Calculations on tetragonal In3Ru (space group P42/mnm) with N12 (remark: doubtful: the gap is so narrow that the bands may be inverted) yield a directionally averaged hole effective mass (harmonic mean) of 0.284 m_e.
With PBEsol, we obtain for tetragonal Pb4SSnTe4 (space group I4/mmm) (remark: doubtful: the gap is so narrow that the bands may be inverted) a directionally averaged hole effective mass (harmonic mean) of 0.088 m_e.
Calculations on In3AlP3As (space group Cm) (+2.4% biaxial strain in the (010) plane) with PBEsol yield a directionally averaged hole effective mass (harmonic mean) of 0.126 m_e, an energy relative to the unstrained structure of 11.58 meV per atom and an average in-plane normal stress (+ tensile, − compressive) of 3.077 GPa.
With r2SCAN, we obtain for tetragonal FeHf2PtSb2 (space group I-42d) (+2.4% biaxial strain parallel to (001), zero out-of-plane strain) (remark: doubtful) a directionally averaged hole effective mass (harmonic mean) of 0.386 m_e.
With r2SCAN, we obtain for monoclinic GaN2Y (space group C2/m) a directionally averaged hole effective mass (harmonic mean) of 0.589 m_e.
Measurements on unstrained TiS3 (P21/m) find a hole mass of 0.95 m_e (along b, nano-ARPES). Calculations on monoclinic TiS3 (titanium trisulphide) (space group P21/m) (shear strain of +1.5% between the [010] and [001] directions) with SCAN+rVV10 (remark: doubtful) yield a directionally averaged hole effective mass (harmonic mean) of 0.681 m_e.
With PBEsol, we obtain for trigonal CsPdRbSi2 (space group P3m1) a directionally averaged hole effective mass (harmonic mean) of 0.639 m_e, a polycrystalline shear modulus in the Voigt-Reuss-Hill approximation of 8.09 GPa, a Young's modulus (Voigt–Reuss–Hill average) of 21.32 GPa, an elastic constant C11 of 18.58 GPa and an elastic constant C12 of 10.34 GPa.
Calculations on monoclinic F6NiTa (space group C2/m) with rev-vdW-DF2 (remark: doubtful) yield a directionally averaged hole effective mass (harmonic mean) of 4.901 m_e.
Calculations on triclinic C24H16F4I2N2 (space group P-1) (+1.2% uniaxial strain parallel to [010]) with r²SCAN+D3(BJ) yield a directionally averaged hole effective mass (harmonic mean) of 2.958 m_e.
Calculations on orthorhombic La2O5Se (space group Aem2) with rVV10 (remark: doubtful) yield a directionally averaged hole effective mass (harmonic mean) of 5.691 m_e.
Calculations on orthorhombic Ag3AsS4 (silver tetrathioarsenate) (space group Pmn21) (shear strain of +6.75% between the [100] and [010] directions) with PBEsol (remark: doubtful) yield a directionally averaged hole effective mass (harmonic mean) of 0.387 m_e.
Calculations on Cl (space group Pbca) (at 4 GPa) with r²SCAN-L yield a directionally averaged hole effective mass (harmonic mean) of 2.150 m_e.
With r2SCAN, we obtain for rhombohedral AlSbSeZn (space group R3m) a directionally averaged hole effective mass (harmonic mean) of 0.224 m_e, a polycrystalline shear modulus in the Voigt-Reuss-Hill approximation of 30.30 GPa, a Young's modulus (Voigt–Reuss–Hill average) of 77.03 GPa, an elastic constant C11 of 99.60 GPa and an elastic constant C12 of 34.24 GPa.
Calculations on hexagonal CaCdHP (space group P63mc) (+2% equibiaxial strain in (0001)) with HSE06 (remark: doubtful: two programs disagree under PBEsol) yield a directionally averaged hole effective mass (harmonic mean) of 0.928 m_e.
With r2SCAN, we obtain for PbCd3S4 (space group Cm) a directionally averaged hole effective mass (harmonic mean) of 1.043 m_e and an energy relative to the Pm ordering of -0.720 meV per atom.
With LDA+U, we obtain for triclinic CuO7S2 (space group P-1) (remark: doubtful) a directionally averaged hole effective mass (harmonic mean) of 2.623 m_e.
With optB88-vdW, we obtain for rhombohedral F6GaTl (space group R-3) (remark: doubtful) a directionally averaged hole effective mass (harmonic mean) of 3.140 m_e.
With r2SCAN, we obtain for orthorhombic AgBa4O6Y (space group Cmcm) (P = 20 GPa) a directionally averaged hole effective mass (harmonic mean) of 0.651 m_e.
Calculations on In2S3 (space group R-3c) (-1% uniaxial strain along [11-20]) with PBEsol yield a directionally averaged hole effective mass (harmonic mean) of 0.657 m_e, an energy relative to the unstrained structure of 0.547 meV per atom and a uniaxial stress σ (positive in tension) of -0.769 GPa.
With PBEsol, we obtain for Ba2PbMoO6 (space group I4/m) a directionally averaged hole effective mass (harmonic mean) of 0.366 m_e.
With r²SCAN+D3(BJ), we obtain for CaAsS3 (space group R-3) a directionally averaged hole effective mass (harmonic mean) of 1.700 m_e.
With HSE06+D3, we obtain for trigonal HgO (mercury oxide) (space group P3221) (+0.75% equibiaxial strain in (10-10)) (remark: doubtful) a directionally averaged hole effective mass (harmonic mean) of 1.655 m_e.
With r2SCAN, we obtain for triclinic AlAu3O6 (space group P-1) a directionally averaged hole effective mass (harmonic mean) of 2.677 m_e, a polycrystalline shear modulus in the Voigt-Reuss-Hill approximation of 48.85 GPa, a Young's modulus (Voigt–Reuss–Hill average) of 131.8 GPa, a Poisson's ratio (Voigt–Reuss–Hill average) of 0.349 and an aggregate compressional wave velocity VP of 4.662 km/s.
Calculations on triclinic N (elemental nitrogen) (space group P-1) with LDA (remark: doubtful) yield a directionally averaged hole effective mass (harmonic mean) of 4.935 m_e.